Formula	Space group	Case	Theory	Remark	Result	expt.
Ge	P43212	+1% biaxial strain in the (001) plane	MS0	-	calculated minimum direct band gap 0.575 eV	-
C5H10N2NiO8	P-1, No. 2	at 2 GPa	HSE06	-	net magnetization 0.08 μB/atom	-
PdIn	Pm-3m	+1.5% biaxial strain in the (111) plane	PBEsol	-	mean atomic volume 17.4 A^3/atom	-
SnGeSTe	Pm, No. 6	+3% axial strain along [010] at fixed cross-section	r²SCAN+rVV10	-	direction-averaged hole mass mh (harmonic mean) 0.268 m_e; energy relative to the unstrained structure 5.061 meV atom⁻¹; uniaxial stress σ (positive in tension) 2.083 GPa	-
Ru6CoAg	Pm-3, No. 200	-	PBEsol	doubtful	net magnetization 0.16 μB/atom	-
SrYAgSe3	Cmcm, No. 63	-	MACE-MPA-0 (machine-learned potential)	-	K0 42 GPa	-
Pb2Mg2SeTe3	P-4m2, No. 115	-	WC	doubtful: it includes the strain energy of another functional's geometry	formation energy per atom -0.52 eV/atom	-
Ga7As4Sb3	R3, No. 146	-	r2SCAN	-	single-crystal elastic constant C13 28.40 GPa; single-crystal elastic constant C33 132.7 GPa; single-crystal elastic constant C44 36.79 GPa; isotropic Poisson ratio (VRH) 0.231; empirical-model Hv 6.220 GPa; polycrystalline P-wave velocity 4.662 km/s	-
Cr2HfTaC2N2	C2/m, No. 12	-	SevenNet-0 (machine-learned potential)	-	K0 198 GPa	-
La2Zn5In3	P-4m2, No. 115	-	LDA	doubtful	electronic DOS in a window of about ±0.2 eV centered on the Fermi energy 0.348 states/eV per atom	-
YScCu2O4	P-3m1	-2.4% biaxial strain in the (0001) plane	r2SCAN	-	energy relative to the unstrained structure 11.65 meV atom⁻¹; half-trace of the in-plane stress tensor (compression negative) -5.384 GPa	-
Sn2SiSe3S	Cm	Cm order with 33% unlike pairs	r2SCAN	-	mean atomic volume 30.2 A^3/atom	-
LiTiSn2O6	I4/m, No. 87	-	PBEsol	-	calculated band gap 0.00 eV	-
LaNi2Ge	Cmcm, No. 63	-	PBEsol	-	electronic DOS in a window of about ±0.2 eV centered on the Fermi energy 0.760 states/eV per atom	-
Rh2AgGe	P4/mmm	P4/mmm order with 33% unlike pairs	PBEsol+DMFT	-	largest screened d-shell local moment in the paramagnetic phase 0.086 Bohr magnetons; highest instantaneous on-site magnetic moment of the d electrons 1.176 Bohr magnetons; quasiparticle mass enhancement factor m*/mb 1.156	-
Zr8Co3Cu	C222, No. 21	+1% biaxial (010) strain at constant perpendicular cell length	EAM (force field)	-	energy relative to the unstrained structure 3.152 meV atom⁻¹; half-trace of the in-plane stress tensor (compression negative) 2.695 GPa	-
C5N4	R3c, No. 161	biaxial ε∥ = +1%, (11-20) plane	r²SCAN+D3(BJ)	doubtful	CBM effective mass 2.23 m_e	-
TaAl2	P6_422, No. 181	-	r2SCAN	-	formation energy per atom -0.08 eV/atom	-
LuWO4	Cmmm, No. 65	-	r2SCAN	-	K0 207 GPa	-
BaCu2O2	I41/amd	+2% uniaxial strain along [001]	B3PW91	-	calculated band gap 3.26 eV	-
BaSiBi2	Cmcm, No. 63	-	PBEsol	-	mean atomic volume 29.9 A^3/atom	-
cubic Na3SbSe4	I-43m	-	SevenNet-l3i5+D3(BJ) (machine-learned potential)	-	mean atomic volume 24.3 A^3/atom	volume 26.38 Å³/atom (diffraction)
MgSn2O3	C2/m, No. 12	biaxial ε∥ = -1%, (001) plane	rev-vdW-DF2	-	mean atomic volume 17.0 A^3/atom	-
TiCrIrZn	F-43m	-1% uniaxial strain along [001]	PBEsol+SOC	-	calculated band gap 0.00 eV	-